First-principles data

* CrNa3H6 (space group C2/m), -1% isotropic strain within the (001) plane: DFT-r2SCAN onset energy of strong light absorption (abs. coeff. 10/μm) 4.277 eV, reflectivity at 589 nm 9.777 %, optical constant n at 589 nm 1.910, optical extinction coefficient at a wavelength of 589 nm 0.000, optical constant n at 193 nm 1.663, optical extinction coefficient at a wavelength of 193 nm 0.965
* MnZn4Se4Te (space group I-4): DFT-r2SCAN volume 24 Å^3/atom
* Ta4Sn4TeSe3 (space group I4mm), -2% isotropic strain within the (001) plane: TASK N(E) within ~0.4 eV of E_F 0.416 states/eV per atom
* TaK2Cl6 (space group Fm-3m): DFT-r2SCAN volume 27 Å^3/atom [experimental value: volume 27.72 Å³/atom (293 K, diffraction)]